[DFT (r2SCAN)] tetragonal GeSi3Ti4Y4 (I4mm) (remark: without LO-TO splitting): top zone-centre optical mode = 307 1/cm
[DFT (r2SCAN)] wolframite InO4Ta, +0.5% (001) biaxial strain (remark: without LO-TO splitting): top zone-centre optical mode = 814 1/cm; vs expt.: unstrained InO4Ta (P2/c): highest zone-centre phonon = 829 cm⁻¹ (powder, Raman scattering)
[DFT (PBEsol)] zircon-type O4ScV (remark: without LO-TO splitting): top zone-centre optical mode = 923 1/cm; vs expt.: highest zone-centre phonon = 914.2 cm⁻¹ (powder, Raman)
[MACE-MPA-0 (machine-learned potential)] YInS2 (R-3m), on the lattice of ScInS2 (remark: without LO-TO splitting): top zone-centre optical mode = 288 1/cm
[PET-OMat-S (machine-learned potential)] orthorhombic PW, -2% (010) biaxial strain (remark: without LO-TO splitting): top zone-centre optical mode = 433 1/cm
[DFT (PBEsol)] Ge (Cmcm) (remark: without LO-TO splitting): top zone-centre optical mode = 303 1/cm; vs expt.: Ge (diamond, Fd-3m): highest zone-centre phonon = 300.7 cm⁻¹ (single crystal, 298 K, Raman scattering)
[r2SCAN+D3(BJ)] rhombohedral STeW (R3m), -1% (0001) biaxial strain (remark: without LO-TO splitting): top zone-centre optical mode = 410 1/cm
[DFT (PBEsol)] Hg3Se2Cl2 (I213) (remark: without LO-TO splitting): top zone-centre optical mode = 219 1/cm
[MACE-MPA-0+D3(BJ) (machine-learned potential)] monoclinic HfO4Zn2 (C2/m), +1% (010) biaxial strain (remark: without LO-TO splitting): top zone-centre optical mode = 698 1/cm
[DFT (r2SCAN)] monoclinic Li3O4Ta (C2/m), -2% (001) biaxial strain (remark: without LO-TO splitting): top zone-centre optical mode = 761 1/cm
[optPBE-vdW] tetragonal Ca2MgNSb (P4/mmm) (remark: without LO-TO splitting): top zone-centre optical mode = 439 1/cm
[DFT (r2SCAN)] orthorhombic Au2CaGeS4 (I222) (remark: without LO-TO splitting): top zone-centre optical mode = 379 1/cm
[hybrid DFT (HSE06)] Nb3Se (Pm-3n) (remark: without LO-TO splitting): top zone-centre optical mode = 293 1/cm
[DFT (PBEsol)] monoclinic F4ORb2STe (Cm) (remark: without LO-TO splitting): top zone-centre optical mode = 789 1/cm
[DFT (PBEsol)] monoclinic Ag4GeSe6Si (Cm) (remark: without LO-TO splitting): top zone-centre optical mode = 418 1/cm
[rVV10] tetradymite-type Bi2Se2Te, [1-100]–[11-20] shear strain: +1.2% (remark: without LO-TO splitting): top zone-centre optical mode = 158 1/cm; vs expt.: unstrained Bi2Se2Te (rhombohedral tetradymite-type, R-3m): highest zone-centre phonon = 159 cm⁻¹ (300 K, polarised micro-Raman)
[GFN1-xTB (tight binding)] WC-type ZrS (P-6m2) (remark: without LO-TO splitting): top zone-centre optical mode = 213 1/cm
[DFT (r2SCAN)] Pt3Pd (I4/mmm), +3% biaxial strain in the (001) plane, other dimensions held (remark: without LO-TO splitting): top zone-centre optical mode = 172 1/cm
[DFT (PBEsol)] WP2 (Cmc21), +1% biaxial strain in the (100) plane (remark: without LO-TO splitting): top zone-centre optical mode = 522 1/cm; vs expt.: unstrained WP2 (Cmc21): highest zone-centre phonon = 550 cm⁻¹ (single crystal, Raman scattering)
[DFT (r2SCAN)] IrPS (P213), +1.2% uniaxial strain along [001] (remark: without LO-TO splitting): top zone-centre optical mode = 471 1/cm
[PET-OMAD-S (machine-learned potential)] L21 Pd2SnY, 5 GPa (remark: without LO-TO splitting): top zone-centre optical mode = 188 1/cm
[DFT (PBEsol)] PdRuF6 (R-3), +1% biaxial strain in the (0001) plane (remark: without LO-TO splitting): top zone-centre optical mode = 552 1/cm
[DFT (PBEsol)] cubic IrNb3 (Pm-3n), (001) in-plane biaxial strain of +1%, no out-of-plane cell relaxation (remark: without LO-TO splitting): top zone-centre optical mode = 289 1/cm
[AM05] L21 Au2InZr (remark: without LO-TO splitting): top zone-centre optical mode = 136 1/cm